Calculated properties

| crystal | space group | system | method | remark | result | measured |
|---|---|---|---|---|---|---|
| Pt5TiP | P4/mmm, tetragonal | - | r2SCAN+rVV10 | - | E_form -0.73 eV atom⁻¹ | - |
| Al5PBi2Sb2 | R3m | +1.6% biaxial strain in the (0001) plane, other dimensions held | PBEsol | without LO-TO splitting | highest Γ-point phonon frequency 399 cm^-1 | - |
| Ga5P2As2Sb | R3m | +1% biaxial strain in the (10-10) plane, other dimensions held | r2SCAN | without LO-TO splitting | highest Γ-point phonon frequency 359 cm^-1 | - |
| Ir6Hf3InMg2 | Immm, orthorhombic | - | optPBE-vdW | - | volume per atom 16.8 Å³ per atom | - |
| NiWO4 | P2/c | +0.75% biaxial strain in the (010) plane | HSE06 | not the ground state; without LO-TO splitting | highest Γ-point phonon frequency 909 cm^-1 | unstrained NiWO4 (wolframite, monoclinic P2/c): highest zone-centre phonon = 890 cm⁻¹ (powder, Raman spectroscopy) |
| KBiSe2 | R3m | - | TASK | - | computed direct band gap 2.466 eV | KBiSe2 (alloy, Fm-3m): band gap = 0.84 eV (diffuse reflectance) |
| CaLa2Ru | R-3m | - | PBEsol | - | E_form -0.09 eV atom⁻¹ | - |
| TiNiP | P-6m2 | - | r2SCAN | - | theoretical density 5.818 g/cm³; average nearest-neighbour interatomic distance 2.313 Å; cell length a 3.667 Å; lattice parameter c 3.372 Å; avg. NN distance at the Ti site (12 neighbors) 2.706 Å | - |
| AlFeMnMo | P4mm, tetragonal | +1.2% isotropic strain within the (100) plane | HSEsol | - | mean density of states in a window of roughly ±0.2 eV centred on EF 0.207 states/eV per atom; mean Fermi speed 3.898 10⁵ m/s; total energy per atom referenced to zero strain 5.694 meV atom⁻¹; mean in-plane normal stress in the tension-positive convention 6.075 GPa | - |
| Al6P5As | C222, orthorhombic | under uniaxial strain of +0.8% in the [010] direction | HSE06 | - | computed direct band gap 2.203 eV | - |
| β-manganese monoboride | - | -1% isotropic strain within the (100) plane | PBEsol | without LO-TO splitting | highest Γ-point phonon frequency 801 cm^-1 | - |
| L12 SnPt3 | - | - | WC | without LO-TO splitting | highest Γ-point phonon frequency 174 cm^-1 | - |
| Zn2Pt4Mg2B | I4/mmm, tetragonal | - | PET-OMAD-S (machine-learned potential) | - | volume per atom 14.3 Å³ per atom | - |
| Al2La2Te | R-3m, rhombohedral | - | r2SCAN | - | E_form -1.10 eV atom⁻¹ | - |
| Li2MgSnSe2Te2 | C2 | - | LDA | - | computed band gap 1.20 eV | - |
| CaSrSb4 | P-1, triclinic | -0.5% isotropic strain within the (001) plane | PET-OMat-S (machine-learned potential) | - | minimum optical phonon frequency ω_min at the Γ point (imaginary modes negative) 34.38 cm^-1 | - |
| AuPt3 | P-6m2, hexagonal | - | HSE06 | doubtful: it includes the strain energy of another functional's geometry | E_form 0.04 eV atom⁻¹ | - |
| Sn2C3Si3 | Cmm2, orthorhombic | - | r2SCAN | - | computed band gap 0.00 eV | - |
| BeCa3N2O | P4/mmm, tetragonal | constrained to the Sr3BeN2O lattice | HSE06 | - | minimum optical phonon frequency ω_min at the Γ point (imaginary modes negative) -51.65 cm^-1 | - |
| GaCuPdBa | R3m, rhombohedral | - | MS1 | - | volume per atom 23.3 Å³ per atom | - |
| Al3InP3Sb | Amm2, orthorhombic | - | SOGGA | - | volume per atom 23.3 Å³ per atom | - |
| silicon disulfide | P2_1/c, monoclinic | - | SCAN+rVV10 | - | volume per atom 22.8 Å³ per atom | SiS2 (I-42d): volume = 21.34 Å³/atom (diffraction) |
| tantalum nitride | P-62m, hexagonal | pressure: 8 GPa | HISS | - | volume per atom 10.9 Å³ per atom | TaN (P-62m) at ambient pressure: volume = 11.34 Å³/atom (diffraction) |
| SiSn | I2_12_12_1, orthorhombic | - | PET-OMAD-S (machine-learned potential) | - | G_Hill 26.96 GPa; Young's modulus E in the Hill approximation 70.07 GPa; Hill-averaged Poisson ratio 0.300; Vickers hardness (empirical model) 4.070 GPa; polycrystalline longitudinal elastic wave velocity vl 4.533 km/s; S-wave velocity of the polycrystalline material 2.424 km/s | - |